- double perovskite NaBa2ReO6: WC formation enthalpy -2.37 eV/atom
- rosiaite-type PbSb2O6: PBEsol formation enthalpy -1.48 eV/atom
- Cr2ReMoO12 (chromium rhenium molybdenum oxide) (Pm): rev-vdW-DF2 formation enthalpy -1.73 eV/atom
- intermetallic W2Mo5 (C2/m): SevenNet-l3i5 (machine-learned potential) formation enthalpy -0.03 eV/atom
- Au4Br3Cl (Imm2): r2SCAN+D3(BJ) (remark: doubtful: it includes the strain energy of another functional's geometry) formation enthalpy -0.24 eV/atom
- Sc2AlInN4 (scandium aluminum indium nitride) (Pmmm): r2SCAN formation enthalpy -1.32 eV/atom
- Sn3C2Ge (P3m1): r2SCAN (remark: doubtful: it includes the strain energy of another functional's geometry) formation enthalpy 0.73 eV/atom
- Na7LiB4O10 (P1): r2SCAN (remark: doubtful: it includes the strain energy of another functional's geometry) formation enthalpy -2.26 eV/atom
- NbO2 (niobium oxide) (I41/a): SevenNet-l3i5 (machine-learned potential) formation enthalpy -2.43 eV/atom [measured: NbO2 (deformed rutile, I41/a): formation enthalpy = -188.9 kcal/mol (298.15 K, third-law analysis of data at 1177-1361 K, equilibrium with Cr)]
- CdZnSSe (P3m1): PBE formation enthalpy -0.63 eV/atom
- In4TeSeS2 (Pm): rev-vdW-DF2 formation enthalpy -0.47 eV/atom
- In6Te2Se3S (Cm), freestanding sheet, number of layers: 1: r2SCAN+D3(BJ) formation enthalpy -0.54 eV/atom
- zinc-blende CdTe: SevenNet-l3i5+D3(BJ) (machine-learned potential) formation enthalpy -0.37 eV/atom [measured: formation enthalpy = -92.5 kJ/mol (single crystal, 298 K)]
- SnSiGe2 (R3m): PBE (remark: doubtful: it includes the strain energy of another functional's geometry) formation enthalpy 0.09 eV/atom
- Cu3AgI4 (copper silver iodide) (P-43m): PBE formation enthalpy -0.27 eV/atom
- SiGeO4 (P1): PBEsol+D3 (remark: doubtful: it includes the strain energy of another functional's geometry) formation enthalpy -2.04 eV/atom
- MoAsF (R3m): LDA formation enthalpy -0.99 eV/atom
- Sn2GeSe6 (R-3): PET-OMAD-S+D3(BJ) (machine-learned potential) formation enthalpy -0.30 eV/atom
- FeB-type LaSi: PET-OMAD-S (machine-learned potential) formation enthalpy -0.78 eV/atom [measured: formation enthalpy = -130 kJ/mol (298 K)]
- CoAgCu2 (Pmm2): PBEsol formation enthalpy 0.27 eV/atom
- ZnGeAsP (I212121): r2SCAN formation enthalpy -0.25 eV/atom
- Bi2Te2Se (R-3m), freestanding sheet, number of layers: 1: PBE+D3(BJ) formation enthalpy -0.21 eV/atom
- intermetallic Ag3Cd (P63/mmc): PBEsol formation enthalpy -0.05 eV/atom
- ThCr2Si2-type SrCo2P2: WC (remark: doubtful: it includes the strain energy of another functional's geometry) formation enthalpy -0.92 eV/atom
- Li3La3Si4 (lithium lanthanum silicide) (Amm2): PBEsol formation enthalpy -0.26 eV/atom
- NiAs-type CrSb (P63/mmc): r2SCAN (remark: doubtful: it includes the strain energy of another functional's geometry) formation enthalpy -0.11 eV/atom [measured: formation enthalpy = -6 kJ/mol (give or take 0.028, at 298 K, by direct synthesis calorimetry)]
- Ni4GeSi3 (Amm2): r2SCAN formation enthalpy -0.34 eV/atom
- vacancy-ordered double perovskite Cs2PtCl6: r2SCAN formation enthalpy -1.51 eV/atom
- beta-MoB2 (R-3m): PBE formation enthalpy -0.45 eV/atom [measured: MoB2 (phase not stated): formation enthalpy = -23 kcal/mol (298 K)]
- HgGaAlO4 (mercury gallium aluminum oxide) (R3m): LDA (remark: doubtful: it includes the strain energy of another functional's geometry) formation enthalpy -2.00 eV/atom
- intermetallic PtCu2 (P21/m): PBEsol formation enthalpy -0.11 eV/atom
- GeBiSbSe4 (R3m): MACE-MPA-0 (machine-learned potential) (remark: doubtful: it includes the strain energy of another functional's geometry) formation enthalpy -0.27 eV/atom